Simulation summary

RbSbTeO$_{6}$ in #74 by DD-RSH-CAM with spin-orbit coupling → computed band gap E$_{g}$ 4.81 eV
Zn$_{2}$VO$_{4}$ in #91 by r2SCAN+rVV10 (remark: the magnetic order is undecided) → highest magnetic moment on any atom 0.80 Bohr magnetons, net magnetization 0.16 T, ferromagnetic stabilization energy relative to the lowest competing magnetic order 0.0 meV per magnetic atom
Sc$_{3}$ZrO in #123 by r²SCAN → color coordinate difference a* − b* 3.9
TaNb$_{2}$B$_{2}$ in #127 by r²SCAN → atomic volume 12.7 Å³/atom
Zr$_{3}$NiO in #63 by r²SCAN → ΔH$_{f}$ -1.40 eV per atom
LiAcBi in #187 by r2SCAN+rVV10 → total magnetic moment per atom 0.31 μB/atom
Fe$_{3}$Ni$_{2}$ in #166 by r²SCAN → fully quasi-harmonic mean linear thermal expansivity at T = 300 K computed with r2SCAN 11.4 ppm/K, fraction of the positive contribution to thermal expansion canceled by modes with negative Grüneisen parameters at 300 K (r2SCAN) 0.00 %, absolute difference between the r2SCAN mean linear thermal expansion coefficient at 300 K and 21 × 10⁻⁶/K 10.2 ppm/K
LiNb2O5 in P1 by r²SCAN → ρ 4.92 g/cc, energy above the convex hull of competing phases 47 meV/atom, cohesive energy 6.33 eV per atom
TaVC$_{2}$ in #166 by GGA-PBEsol → total magnetic moment per atom 0.00 μB/atom
MgGa$_{2}$O$_{4}$ in #14 by r2SCANh → total magnetic moment per atom 0.00 μB/atom
pyrochlore Y2Ti2O7 in Fd-3m, gap: HSE06, wavelength: 589, thickness: 500 by r2SCAN with independent particles and HSE06's gap, at long wavelengths → independent-particle refractive index in the long-wavelength limit 2.18, Δn(ω→0) in the IPA 0.000; vs observed: refractive index = 2.34 (quoted bulk value)
LaPO$_{4}$ in #14 by HSE06, with r2SCAN's spin-orbit correction → computed photodiode band gap 7.46 eV